Calculated properties

When palladium ditelluride (PdTe2) (space group Pa-3, no. 205) is calculated with rVV10, the cell volume per atom is 26 Å³ per atom. In experiments on PdTe2 (P-3m1), the volume is 23.90 Å³/atom (113 K, diffraction). When SnGeSi2O8 (space group C2, no. 5) is calculated with DFT (PBEsol) (remark: doubtful: it includes the strain energy of another functional's geometry), the E_form is -2.2 eV atom⁻¹. We ran GLLB-SC on silica (SiO2) (space group Fd-3m, no. 227) and found that its calculated band-gap energy is 10.2 eV. In experiments on SiO2 (phase not stated), the band gap is 9.0 eV (300 K). When CoFeB (space group Ima2, no. 46) (under biaxial strain of +0.8% in the (001) plane) is calculated with DFT (PBEsol), the cell volume per atom is 9 Å³ per atom. We ran LAK on RuNbO4 (space group Cmmm, no. 65) and found that its density of states N(E) averaged over approximately EF ± 0.2 eV is 0.421 states/eV per atom, its spin polarization near the Fermi level is -73.93 % and its highest spin magnetic moment among all atomic sites is 0.833 μ_B. We ran DFT (r2SCAN) on HfZrN2 (space group P-6m2, no. 187) (remark: doubtful) and found that its average band velocity magnitude at EF is 4.749 10⁵ m/s. We ran SevenNet-0 (machine-learned potential) on In5AlP6 (space group Pm) (+1% biaxial strain in the (001) plane) and found that its cell volume per atom is 26 Å³ per atom. When GaAlN2 (space group P4/mmm) is calculated with DFT (PBEsol), the E_form is -0.7 eV atom⁻¹. We ran DFT (r2SCAN) on Rb2AuVF8 (space group Immm, no. 71) and found that its highest spin magnetic moment among all atomic sites is 1.810 μ_B. We ran DFT (r2SCAN) on AgCuNiSn (space group R3m) (at 20 GPa) and found that its density of states N(E) averaged over approximately EF ± 0.2 eV is 0.352 states/eV per atom. We ran rSCAN on a sheet of AlIn4GaTe3Se3 (-1.5% biaxial strain in its plane) (remark: doubtful) and found that its E_vac − E_CBM is 3.6 eV. We ran DFT (PBEsol) on a sheet of GeSb2SeTe3 (uniaxially strained by +2% along a shortest lattice vector, transverse dimensions unchanged) (remark: doubtful) and found that its valence band maximum below the vacuum level is 5.8 eV. We ran DFT (r2SCAN) on Cu3CrF7 (space group C2/c, no. 15) and found that its highest spin magnetic moment among all atomic sites is 2.860 μ_B. We ran LDA (VWN) on Hg2PCl (space group P3m1, no. 156) and found that its density of states N(E) averaged over approximately EF ± 0.2 eV is 0.165 states/eV per atom. We ran hybrid DFT (HSE06) on InAu2Sb3 (space group P3m1, no. 156) and found that its calculated band-gap energy is 0.0 eV. We ran DFT-LDA on a sheet of VTe2 (+1% biaxial strain in its plane) and found that its spin polarization near the Fermi level is -9.95 %, its strain energy is 1.314 meV per atom and its average in-plane stress (tensile positive) is 0.789 N/m. When CoMn (space group R-3m, no. 166) is calculated with DFT (PBEsol) (remark: doubtful), the ρ is 9.404 g cm⁻³, the average distance from each atom to its closest neighbor is 2.413 Å, the length of lattice vector a is 2.413 Å, the lattice constant c is 11.96 Å and the average Mn-site bond length (12 nearest neighbors) is 2.423 Å. When Pt2Ni2GeSi3 (space group Pm, no. 6) (under biaxial strain of +0.8% in the (100) plane) is calculated with DFT (PBE), the longest Ni bond length in the first coordination shell is 3.029 Å and the strain perpendicular to the (100) plane is -0.718 %. When zirconium titanate (ZrTiO4) (space group Pmn2_1, no. 31) (+1.6% (010) biaxial strain, out-of-plane dimension fixed) is calculated with PET-OMat-S+D3(BJ) (machine-learned potential), the strain energy is 7.966 meV per atom and the avg. in-plane stress (+ = tension) is 4.035 GPa. We ran PET-OMat-S (machine-learned potential) on GeSi3 (space group R3m, no. 160) (+2.4% strain along the [0001] axis, no transverse cell relaxation) and found that its strain energy is 6.263 meV per atom and its tension-positive uniaxial stress is 3.899 GPa. We ran PET-OMat-S (machine-learned potential) on TaTi2Al6 (space group C222, no. 21) and found that its lowest ω_opt(Γ) (< 0 if imaginary) is -89.51 cm⁻¹. We ran DFT (PBEsol) on NbW5 (space group Cmmm, no. 65) (pressure: 3 GPa) and found that its length of lattice vector a is 3.157 Å, its b-axis length is 4.467 Å, its lattice constant c is 13.43 Å, its ρ is 17.75 g cm⁻³, its average distance from each atom to its closest neighbor is 2.717 Å and its min. W–1NN distance is 2.712 Å. When MnZrO3 (space group R3c, no. 161) (-3% (0001) biaxial strain, out-of-plane dimension fixed) is calculated with DFT (r2SCAN) (remark: doubtful), the electron band mass is 1.89 m0. We ran PET-MAD-S 1.6 (machine-learned potential) on SnMgSeTe (space group P3m1, no. 156) and found that its elastic stiffness coefficient c44 is 11.20 GPa and its VRH Poisson's ratio is 0.418. When TaTi3Si4 (space group Pmmm, no. 47) ([100] axis strained uniaxially by +1.5%) is calculated with DFT (PBEsol), the longest Si bond length in the first coordination shell is 2.878 Å and the mean transverse normal strain is -0.515 %. We ran revPBE on MgSiNSb (space group P3m1, no. 156) (+2% strain along the [0001] axis, no transverse cell relaxation) and found that its calculated band-gap energy is 0.2 eV. We ran vdW-DF2 on θ-Al2O3 (space group C2/m) and found that its calculated band-gap energy is 4.4 eV. Experimentally, it has a band gap of 7.4 eV (θ). When manganese aluminum (MnAl) (space group Pm-3m, no. 221) is calculated with DFT-LDA, the cell volume per atom is 12 Å³ per atom. We ran DFT (PBE) on CsAuC2N2 (space group R-3, no. 148) (remark: doubtful) and found that its hole eff. mass (directional harmonic avg.) is 2.671 m0. We ran DFT-LDA on AlBN2 (space group R3m) (at 5 GPa) and found that its one-third of the trace of the high-frequency dielectric tensor is 4.798, its mean long-wavelength refractive index is 2.190 and its birefringence Δn (ne − no) is -0.006. When LuNi2Si2 (space group I4/mmm) (on the lattice of HfNi2Si2) is calculated with DFT (PBE), the calculated band-gap energy is 0.0 eV. We ran DFT (PBE) on SrNiCd (space group Pnma, no. 62) and found that its cell volume per atom is 23 Å³ per atom.